Simulation summary

Sn₂CGe (Pmn2₁) was studied in LDA, where its volume per atom equals 20.7 Å3/atom.
Within r²SCAN, MgS₂ (P6₃/mmc) is found to have a lowest q = 0 optical phonon frequency ν_opt (minus sign if imaginary) of 39.40 cm-1, a relative permittivity εr (electronic contribution, averaged over directions) of 5.411 and a direction-averaged n(0) of 2.326.
As measured, RbCl (Fm-3m) has a shear modulus of 7.61 GPa (rock salt, 298 K, Hill average from single-crystal stiffnesses, ultrasonic pulse), a Young's modulus of 19.73 GPa (NaCl structure, polycrystal, 298 K, Voigt-Reuss-Hill average of single-crystal constants, from single-crystal elastic constants), a C11 of 37.4 GPa (single crystal, 295.75 K, Brillouin scattering), a C12 of 6.15 GPa (NaCl structure, single crystal, 298 K, adiabatic, ultrasonic) and a C44 of 4.7 GPa (single crystal, 300 K). rock-salt RbCl (Fm-3m) was studied in PBE+D3(BJ), where its isotropic shear modulus μ (Hill approximation) equals 8.22 GPa, its Hill-averaged Young's modulus equals 21.16 GPa, its elastic tensor component C11 equals 40.58 GPa, its elastic tensor component C12 equals 4.59 GPa and its elastic tensor component C44 equals 4.56 GPa.
Within PBEsol, PbCdSeTe (Amm2) is found to have a volume per atom of 28.7 Å3/atom.
CoPtAl₂ (P4/mmm) was studied in PBE, where its mean density of states in a window of roughly ±0.2 eV centred on EF equals 0.347 states/eV per atom, its avg. Fermi velocity vF equals 6.434 10⁵ m/s, its spin polarisation in the vicinity of the Fermi level equals 20.51 % and its largest single-site spin moment (m_max) equals 0.795 μB.
Within WC, 1T-TiSSe is found to have a calculated electronic band gap of 0.00 eV.
TiSn₃S₆Se₂ (Cm) was studied in MACE-MPA-0 (machine-learned potential), where its isotropic shear modulus μ (Hill approximation) equals 20.94 GPa and its Hill-averaged Young's modulus equals 52.79 GPa.
SnGeF₈ (C2/m) (+2% [010] uniaxial strain, lateral dimensions fixed) was studied in LDA, where its calculated electronic band gap equals 3.22 eV.
Within MACE-MPA-0+D3(BJ) (machine-learned potential), Sr₂ZrPbO₆ (P4/mmm) (lattice parameters set to Ba₂ZrPbO₆ values) is found to have an isotropic shear modulus μ (Hill approximation) of 64.82 GPa, a Hill-averaged Young's modulus of 162.9 GPa, an elastic tensor component C11 of 195.5 GPa, an elastic tensor component C12 of 84.27 GPa, an elastic tensor component C13 of 54.75 GPa and an elastic tensor component C33 of 223.6 GPa.
BiNO₄ (I4₁/amd) was studied in PBE, where its volume per atom equals 12.5 Å3/atom.
Within r²SCAN+rVV10, Pt2SSe3 (P2/m) (remark: doubtful: it includes the strain energy of another functional's geometry) is found to have a formation energy from the elements of -0.45 eV/atom.
Within PBE+D3(BJ), BiSbCl (Cm) is found to have a volume per atom of 30.6 Å3/atom.
Within mBJ, YScAlN3 (Imm2) is found to have a mh* (harmonic average over directions) of 0.493 m_0.
In experiments on SrHg (Pm-3m), a = 3.955 Å. SrHg (Pm-3m) was studied in PBE, where its mass density equals 7.370 g/cm^3, its mean nearest-neighbour distance equals 3.481 Å, its lattice constant a equals 4.019 Å and its ⟨d⟩ from the Sr site to its 8 NNs equals 3.481 Å.
Pb₂AlNbO₆ (Pmm2) was studied in PBE (remark: doubtful: it includes the strain energy of another functional's geometry), where its formation energy from the elements equals -2.09 eV/atom.
Within PBE+D3(BJ), Ga₂B₄N₅As (P3m1) (P = 0.5 GPa) is found to have a volume per atom of 10.7 Å3/atom.
Sc₂InAlN₄ (P2/m) was studied in LDA, where its ε(0) equals 47.8.
As measured, LuTaO4 (phase not stated) has a density of 9.75 g/cm³. Within PBE, M-type LuTaO₄ is found to have a mass density of 9.543 g/cm^3, a mean nearest-neighbour distance of 1.966 Å, a lattice constant a of 6.974 Å, a lattice parameter c of 5.064 Å and a cell angle beta (conventional cell) of 131.0 °.
Within PBE, monoclinic CoGe (C2/m) (+1.5% biaxial strain in the (001) plane) is found to have a maximum first-shell Ge–neighbour separation r_max of 2.570 Å and a relative change in the (001) interplanar spacing of -0.919 %.
Within rigid-ion Morse (force field), MgZnSiO4 (Imma) is found to have a volume per atom of 9.9 Å3/atom.
Ru2GeSi (Pmc21) was studied in r²SCAN (remark: doubtful: it includes the strain energy of another functional's geometry), where its formation energy from the elements equals -0.37 eV/atom.
MgP₂TiSe₆ (C2) was studied in PBE+D3(BJ) (remark: not the ground state), where its calculated electronic band gap equals 0.00 eV.
Within PBEsol, B2 RuAl (Pm3̄m) (-1% equibiaxial strain in (001)) (remark: without LO-TO splitting) is found to have a highest phonon wavenumber at q = 0 (without LO–TO splitting) of 332 cm-1.
Within LDA, a two-dimensional crystal of NbSSe (remark: doubtful) is found to have a WF of 5.89 eV.